DFT results

| formula | space group | system | functional | volume per atom [Å3/atom] | experimental value |
|---|---|---|---|---|---|
| elemental rubidium (Rb) | #1 | - | SevenNet-l3i5 (machine-learned potential) | 95.4 | Rb (Im-3m): volume = 87.10 Å³/atom (5 K, diffraction) |
| strontium zirconium niobium oxide Sr2ZrNbO6 | #83 | - | MACE-MPA-0 (machine-learned potential) | 14.0 | - |
| platinum ditelluride (PtTe2) | #205 | - | PET-OMat-S (machine-learned potential) | 24.9 | PtTe2 (P-3m1): volume = 24.43 Å³/atom (diffraction) |
| AlB2N2P | Imm2 | -1.2% biaxial strain in the (001) plane | PBEsol | 12.8 | - |
| CoIrGeSi | #31 | - | LDA | 13.3 | - |
| TaNbO5 | P2/m | +2.25% biaxial strain in the (001) plane | PBE | 18.5 | - |
| delta′-Ti2N | I41/amd | -0.5% biaxial strain in the (100) plane | GFN1-xTB (tight binding) | 12.2 | unstrained Ti2N (I41/amd): volume = 12.58 Å³/atom (diffraction) |
| ReMnAl2Sn2 | P-4m2 | - | PBEsol | 17.9 | - |
| W2SSe3 | #164 | under 1.5 GPa | GFN1-xTB (tight binding) | 17.9 | - |
| MoSiC2 | #156 | +0.75% isotropic strain within the (0001) plane | PET-OMat-S (machine-learned potential) | 11.7 | - |
| potassium mercury bismuth antimonide K2Hg2BiSb | #187 | under 3 GPa | PBEsol | 30.1 | - |
| BaBiO2Br | #107 | under uniaxial strain of +2% in the [110] direction | PBEsol+D3(BJ) | 21.5 | - |
| β-GaAlO3 | - | - | PBE | 10.4 | - |
| HfZrN2 | R-3m | -1.5% biaxial strain in the (0001) plane | PW91 | 11.8 | - |
| ZnNiSi2O6 | C2/c | - | PBE | 11.2 | - |
| NbRh | P4/mmm | - | PET-MAD-S 1.6 (machine-learned potential) | 15.7 | volume = 15.38 Å³/atom (diffraction) |
| cubic lanthanum titanium trioxide | - | under 4 GPa | MACE-MPA-0 (machine-learned potential) | 12.2 | LaTiO3 (Pm-3m) at ambient pressure: volume = 12.05 Å³/atom (diffraction) |
| VGeSi | #22 | - | PBE | 13.9 | - |
| hafnium cobalt vanadium silicide HfCoVSi2 | #119 | - | SevenNet-0 (machine-learned potential) | 14.4 | - |
| platinum cadmium carbide PtCdC2 | #129 | under 10 GPa | PBE | 12.9 | - |
| Pd-Ni compound PdNi | #187 | +1.5% isotropic strain within the (10-10) plane | MEAM (force field) | 13.4 | - |
| B2 AuCd | Pm-3m | - | PBE | 19.4 | volume = 18.30 Å³/atom (diffraction) |
| barium manganese antimonide BaMnSb2 | #139 | under uniaxial strain of +1.5% in the [110] direction | PBEsol | 29.2 | unstrained BaMnSb2 (I4/mmm): volume = 31.22 Å³/atom (diffraction) |
| yttrium scandium nitride YSc5N6 | #47 | -3% isotropic strain within the (001) plane | MACE-MPA-0 (machine-learned potential) | 11.5 | - |